- 1T-HfS₂, -0.5% isotropic strain within the (0001) plane: PBE+D3(BJ) static permittivity 30.3; vs measured: unstrained HfS2 (CdI2 type, P-3m1): static permittivity 20.5 (in the basal plane, 298 K, from oscillator fit to reflectance, infrared reflectance)
- GaN, +1.2% isotropic strain within the (112̄0) plane: DFT (PBE) energy relative to the unstrained cell 3.818 meV/atom, mean in-plane stress, positive in tension 4.253 GPa
- Se in P3₁21, +0.5% uniaxial strain parallel to [0001]: HSE06@PBE calculated smallest direct gap 1.034 eV; vs measured: unstrained Se (P3221): smallest direct gap 1.95 eV (at an unstated temperature)
- ordered ZnSe₀.₄Te₀.₆ in I4̄m2: PET-OMAD-S+D3(BJ) (machine-learned potential) shear modulus (Hill average) 24.71 GPa, Young's modulus (Hill average) 64.98 GPa, elastic constant C11 100.5 GPa, elastic constant C12 28.29 GPa, elastic constant C13 47.52 GPa, elastic constant C33 78.08 GPa
- SnO in Pmn21, +1% biaxial strain in the (010) plane: HSE06@PBE calculated smallest direct gap 2.627 eV; vs measured: unstrained SnO (P4/nmm): smallest direct gap 2.27 eV
- ordered Sn₂.₅Ge₀.₅C₂ in Imm2: PET-MAD-S 1.6 (machine-learned potential) energy of formation 0.76 eV/atom
- Mn2Fe3Pd7 in Fmmm: DFT-LDA (remark: not the ground state) net moment 1.55 μB/atom
- SrTiO₃ in Amm2, fixed BaTiO₃ cell: DFT-LDA calculated smallest direct gap 2.629 eV; vs measured: unstrained SrTiO3 (Pm-3m): smallest direct gap 3.85 eV (spectroscopic ellipsometry at room temperature)